{"formula": "CsMnBiCl6", "sg": "P312", "xc": "PBEsol", "remark": "doubtful", "hole mass (harmonic mean over directions) [m_e]": 4.401}
{"formula": "alpha-Ti3C2Si", "case": "Ge substituting for C, 1 in 16", "xc": "LDA", "density of states within about 0.4 eV of the Fermi level [states/eV per atom]": 0.328}
{"formula": "m-HfO2(100)", "case": "5.0 Å film", "xc": "PBEsol", "ionization potential [eV]": 7.36}
{"formula": "ordered Ge0.8Si0.2(001)", "sg": "#141", "case": "14.0 Å film, hydrogen-capped", "measured": "Ge0.8Si0.2 (hexagonal (lonsdaleite, 2H) random alloy, P63/mmc): band gap 0.57 eV (nanostructure, 4 K, photoluminescence)", "xc": "HSE06", "calculated smallest direct gap [eV]": 1.487, "surface energy relative to the bulk and H2 molecules [J/m²]": 0.599}
{"formula": "CaS2O6", "sg": "#146", "case": "nanosheet, 1 layer", "xc": "SevenNet-l3i5+D3(BJ) (machine-learned potential)", "cleavage energy [J/m²]": 0.16}
{"formula": "Y2CrMnO6", "sg": "P21/c", "case": "(010) surface, 8.5 Å film", "xc": "r2SCAN", "remark": "not the ground state", "net magnetic moment [μB per atom]": 0.70}
{"formula": "Sc4Pt2PdCu", "sg": "R-3m", "case": "Ga substituting for Pt, 1 in 8", "xc": "PET-OMat-S (machine-learned potential)", "substitution energy [eV]": 1.29}
{"formula": "Sc3Ir2Co(10-10)", "sg": "#164", "case": "3.9 Å film", "xc": "r2SCAN", "remark": "doubtful", "surface energy [J/m²]": 1.91}
{"formula": "ullmannite-type IrSbSe(001)", "case": "9.3 Å film", "xc": "HSE06", "calculated band gap [eV]": 0.68}
{"formula": "Zr3Mo3N4", "sg": "#155", "case": "W substituting for Zr, 1 in 12", "xc": "r2SCAN+SOC", "density of states within about 0.4 eV of the Fermi level [states/eV per atom]": 0.509}
{"formula": "Sn2GeSi11", "sg": "#8", "case": "Ga substituting for Sn (site 1 of 2), 1 in 6", "xc": "PBEsol", "calculated gap between filled and empty levels [eV]": 0.000}
{"formula": "Hf4MoPd3(110)", "sg": "#123", "case": "9.2 Å film", "xc": "PBEsol", "density of states within about 0.2 eV of the Fermi level [states/eV per atom]": 1.057}
{"formula": "ordered Al0.75Ga0.25O", "sg": "#5", "xc": "HSE06", "remark": "doubtful", "hole mass (harmonic mean over directions) [m_e]": 1.070}
{"formula": "TiNbWAl(110)", "sg": "#216", "case": "4.5 Å film", "xc": "PBEsol", "work function [eV]": 4.28}
{"formula": "Ti4C3O", "sg": "#65", "case": "neutral Ti-site vacancy (next to 4 C and 2 O), 32-atom cell", "xc": "LDA", "density of states within about 0.4 eV of the Fermi level [states/eV per atom]": 0.274}
{"formula": "Ir7Al", "sg": "#225", "case": "Hg substituting for Al, 1 in 4", "xc": "r2SCAN+SOC", "density of states within about 0.4 eV of the Fermi level [states/eV per atom]": 0.792}